First-principles data

According to MACE-MPA-0 (machine-learned potential), ordered SnSe0.8Te0.2 (space group I4/mmm) has a volume of 29 Å³ per atom.
According to PBEsol, ordered Sn0.25Ge0.75O2 (space group C2/m) (under uniaxial strain of +2% in the [100] direction) has a hole mass (harmonic mean over directions) of 1.473 m_e, an energy relative to the unstrained cell of 1.828 meV/atom and a uniaxial stress, positive in tension of 3.165 GPa.
At the r2SCAN level, LuO3Sc (space group R-3c) shows an energy of formation of -3.6 eV per atom.
According to r²SCAN+D3(BJ), C2N2S3 (space group Pnma) (remark: doubtful: it relaxed to a cell whose proportions differ from the given one's by over 8%) has a volume of 19 Å³ per atom. In the lab, it shows a volume of 19.37 Å³/atom (diffraction).
According to PBEsol+DMFT, Co7CuNbTa3 (space group P3m1) has a largest lasting moment of a d shell in the paramagnet of 0.346 μB, a largest instantaneous moment of a d shell of 1.754 μB and a mass enhancement of the quasiparticles of 1.378.
At the r²SCAN+D3(BJ) level, C7H5BrO2 (space group P21) (remark: doubtful) shows a hole mass (harmonic mean over directions) of 2.496 m_e.
According to rMS-RPBEl, BeMgO4Zn2 (space group I-42m) has a volume of 11 Å³ per atom.
According to HLE16, CSe2 (space group Cmce) (at 3 GPa) has a theoretical band gap of 1.8 eV.
At the OFR2 level, MnNi6Zn (space group P-6m2) (under uniaxial strain of -2.4% in the [1-100] direction) shows a net moment of 0.8 μB per atom.
According to DD-r²SCANH, LiNaNb2Te4 (space group P-3m1) has a theoretical band gap of 0.9 eV.
According to SCAN, Sr8InN4 (space group R-3m) (remark: doubtful: it includes the strain energy of another functional's geometry) has an energy of formation of -0.6 eV per atom.
According to r²SCAN+D3(BJ), PtSSe (space group P3m1) (-0.5% uniaxial strain along [11-20]) has a volume of 20 Å³ per atom.
At the PBEsol level, BiMnO3 (space group C2/c) (nonmagnetic calculation) shows a volume of 11 Å³ per atom.
According to PBEsol, Mg8O2S3SeTe2 (space group Pmm2) has a density of 3.134 g/cm³, a mean distance to the nearest neighbour of 2.276 Å, a lattice constant a of 4.024 Å, a lattice constant b of 8.225 Å, a lattice constant c of 10.51 Å and a mean distance from the Mg site to its first shell of neighbours of 2.359 Å.
According to PBEsol, CoGaNiTa (space group P42/mmc) has a density of 11.97 g/cm³ and a mean distance to the nearest neighbour of 2.551 Å.
According to HSE06+D3, C14H14N4O6 (space group P-1) (under uniaxial strain of -1.2% in the [010] direction) has a theoretical band gap of 3.6 eV.